According to r2SCAN+rVV10, Rb3TaTe4 (space group I-43m, No. 217) (+1.2% isotropic strain within the (001) plane) has an effective mass of electrons of 0.82 m_e.

At the DFT-PBEsol level, Ca4GeTe2S3 (space group C2, No. 5) (-1.6% axial strain in the [100] direction) shows an E_strain of 1.707 meV atom⁻¹ and a uniaxial stress (+ tensile, − compressive) of -1.338 GPa.

According to hybrid DFT (HSE06), ZrAuGa (space group P6_3/mmc, No. 194) has a bulk modulus B0 of 135 GPa.

According to DFT (r2SCAN), Zr4BN3 (space group Pm-3m, No. 221) (under 4 GPa) has a density of states N(E) averaged over approximately EF ± 0.2 eV of 0.296 states/eV per atom.

At the DFT-PBEsol level, Li2CdSiS2Se2 (space group Fmm2) shows an effective mass of electrons of 0.22 m_e.

According to DFT-PBEsol, infinite-layer nickelate GdNiO2 has a density of states N(E) averaged over approximately EF ± 0.2 eV of 0.370 states/eV per atom, a ⟨vF⟩ of 4.175 10⁵ m/s, a spin polarization ratio near the Fermi energy of -11.11 %, a GH of 80.64 GPa, a Young's modulus E in the Hill approximation of 210.3 GPa and an elastic stiffness coefficient c11 of 386.3 GPa.

At the hybrid DFT (HSE06) level, ZrSnO4 (space group Pmmm, No. 47) shows a theoretical density of 6.093 g cm⁻³ and an average nearest-neighbor distance of 2.076 Å.

At the PBEsol+SOC level, CoNi (space group P4/nmm, No. 129) shows a net spin moment of 1.1 μB per atom. In experiments on CoNi (alloy, Fm-3m), the saturation moment per atom is 1.235 μB (magnetic induction).